{"compound": "AgNiF4", "space_group": "P21/c", "method": "PBE+U", "cell parameter a [Å]": 5.757, "unit cell dimension b [Å]": 4.922, "unit cell dimension c [Å]": 5.822, "conventional unit-cell parameter β [deg]": 107.0}
{"compound": "ordered Cd0.75Zn0.25S0.25Se0.75", "space_group": "Cm, no. 8", "system": "+2% biaxial strain in the (001) plane", "method": "PBEsol", "V/N [Å³/atom]": 26.2}
{"compound": "InAlO3", "space_group": "R32, no. 155", "method": "LDA", "V/N [Å³/atom]": 10.4}
{"compound": "ScAlGa2N4", "space_group": "Pm", "method": "PBE", "electron band mass [m_e]": 0.27}
{"compound": "Al2GaAs3", "space_group": "I-4m2, no. 119", "method": "PBEsol+D3", "electron band mass [m_e]": 0.10}
{"compound": "Cd2ZnSSe2", "space_group": "Cm, no. 8", "system": "-1% biaxial strain in the (100) plane", "method": "HSE06@PBE", "remark": "doubtful: the k-mesh, or the interpolation on it, may be too coarse", "computed direct gap Eg,dir [eV]": 1.638}
{"compound": "Mg2HgSeTe2", "space_group": "I-4m2, no. 119", "system": "+3.6% biaxial strain in the (001) plane", "method": "r2SCAN+SOC", "V/N [Å³/atom]": 31.9}
{"compound": "MnTe2", "space_group": "Pa-3, no. 205", "system": "-1.5% biaxial strain in the (110) plane", "method": "LAK", "DOS within ~0.4 eV of EF [states/eV per atom]": 0.485, "spin polarization ratio near the Fermi energy [%]": 11.29, "highest spin magnetic moment among all atomic sites [Bohr magnetons]": 3.906, "experiment": "unstrained MnTe2 (cubic, Pa-3): ordered moment 5 μB (for Mn, 4.2 K)"}
{"compound": "Au2In3Sb", "space_group": "R3m, no. 160", "system": "+2% biaxial strain in the (0001) plane, other dimensions held", "method": "PBEsol", "average nearest-neighbor distance [Å]": 2.858, "min. Au–1NN distance [Å]": 2.828, "distance from Au to its farthest first-shell neighbor [Å]": 2.980}
{"compound": "ZrSiGeC", "space_group": "R3m", "method": "PET-OMAD-S (machine-learned potential)", "remark": "without LO-TO splitting", "highest phonon wavenumber at q = 0 (without LO–TO splitting) [cm^-1]": 674}
{"compound": "Ag3Zn3Ge2", "space_group": "Pmm2, no. 25", "system": "+2.4% biaxial strain in the (001) plane, other dimensions held", "method": "PET-OMAD-S (machine-learned potential)", "energy difference ΔE with respect to the unstrained lattice [meV atom⁻¹]": 10.11, "average in-plane normal stress (+ tensile, − compressive) [GPa]": 3.906}
{"compound": "cubic Co3O4", "system": "+2.4% biaxial strain in the (111) plane", "method": "PW91", "magnetic moment per atom [μB per atom]": 0.00}
{"compound": "L12 TaCo3", "space_group": "Pm-3m, no. 221", "method": "MACE-MPA-0 (machine-learned potential)", "V/N [Å³/atom]": 12.2, "experiment": "volume 12.36 Å³/atom (diffraction)"}
{"compound": "ordered CdSe0.5Te0.5", "space_group": "R3m, no. 160", "method": "LDA", "Hill shear modulus [GPa]": 15.42, "isotropic Young's modulus in the Voigt–Reuss–Hill (VRH) scheme [GPa]": 41.92, "Hill-averaged Poisson ratio": 0.359, "polycrystalline longitudinal sound velocity [km/s]": 3.457, "polycrystalline transverse sound velocity [km/s]": 1.620, "Debye temperature derived from elastic moduli [K]": 173.8}
{"compound": "TiNbO4", "space_group": "R-3m", "method": "PBEsol", "V/N [Å³/atom]": 9.7}
{"compound": "ordered Zr0.25Ti0.75Si", "space_group": "Pmm2, no. 25", "method": "revPBE", "remark": "doubtful: it includes the strain energy of another functional's geometry", "enthalpy of formation [eV/atom]": -0.48}
{"compound": "Fe3PtPd", "space_group": "P4mm, no. 99", "method": "PBE", "DOS within ~0.2 eV of EF [states/eV per atom]": 0.720, "spin polarization ratio near the Fermi energy [%]": -32.24, "highest spin magnetic moment among all atomic sites [Bohr magnetons]": 2.895}
{"compound": "A15 V3Ir", "method": "optB86b-vdW", "DOS within ~0.2 eV of EF [states/eV per atom]": 0.707}
{"compound": "ordered AlSb0.5As0.5", "space_group": "R3m, no. 160", "system": "-2.4% biaxial strain in the (0001) plane", "method": "PBE", "computed direct gap Eg,dir [eV]": 0.448}
{"compound": "CsPbBr2Cl", "space_group": "P4/mmm, no. 123", "system": "+2% biaxial strain in the (110) plane", "method": "PET-MAD-S 1.6 (machine-learned potential)", "V/N [Å³/atom]": 40.9}
{"compound": "CuAlI3Br", "space_group": "Cm", "method": "GLLB-SC", "computed band gap [eV]": 1.97}
{"compound": "Sr2SBr2", "space_group": "Ibam, no. 72", "method": "LDA", "remark": "doubtful: it relaxed to a cell whose proportions differ from the given one's by over 8%", "electron band mass [m_e]": 0.33}
{"compound": "6H-SiC", "system": "started as P63mc", "method": "PBE", "computed direct gap Eg,dir [eV]": 3.115, "experiment": "SiC (cubic, F-43m): smallest direct gap 6.0 eV (300 K)"}
{"compound": "ScMg2TaO6", "space_group": "Pmm2", "method": "LDA", "electron band mass [m_e]": 0.48}
{"compound": "Mg6LaCu", "space_group": "Amm2, no. 38", "system": "at 1.5 GPa", "method": "r2SCAN", "density of states at the Fermi level [states/eV per atom]": 0.338}
{"compound": "HfGeO4", "space_group": "I41/a, no. 88", "method": "PBEsol", "V/N [Å³/atom]": 10.2, "experiment": "volume 10.34 Å³/atom (diffraction)"}
{"compound": "ordered VW0.5Mo0.5Te4", "space_group": "P3m1, no. 156", "method": "rev-vdW-DF2", "DOS within ~0.4 eV of EF [states/eV per atom]": 0.357, "spin polarization ratio near the Fermi energy [%]": -17.90, "highest spin magnetic moment among all atomic sites [Bohr magnetons]": 0.861}
{"compound": "hexagonal HfB2", "system": "+3% uniaxial strain along [0001], other dimensions held", "method": "PBEsol", "average nearest-neighbor distance [Å]": 2.047, "min. B–1NN distance [Å]": 1.805, "distance from B to its farthest first-shell neighbor [Å]": 1.805}
{"compound": "tetragonal SnTiO3", "space_group": "P4mm, no. 99", "method": "PBEsol", "density [g/cc]": 5.512, "average nearest-neighbor distance [Å]": 1.953, "cell parameter a [Å]": 3.795, "unit cell dimension c [Å]": 4.489, "average nearest-neighbor distance at the 8-coordinate Sn site [Å]": 2.581}
{"compound": "MnPTe3", "system": "sheet, +3% biaxial strain in its plane", "method": "PBE", "magnetic moment per atom [μB per atom]": 0.31}
{"compound": "WMo", "space_group": "Cmmm", "system": "-1% biaxial strain in the (100) plane", "method": "EAM (force field)", "V/N [Å³/atom]": 15.7}
{"compound": "Sr2HfRuO6", "space_group": "P4/mbm", "method": "SevenNet-0 (machine-learned potential)", "enthalpy of formation [eV/atom]": -2.61}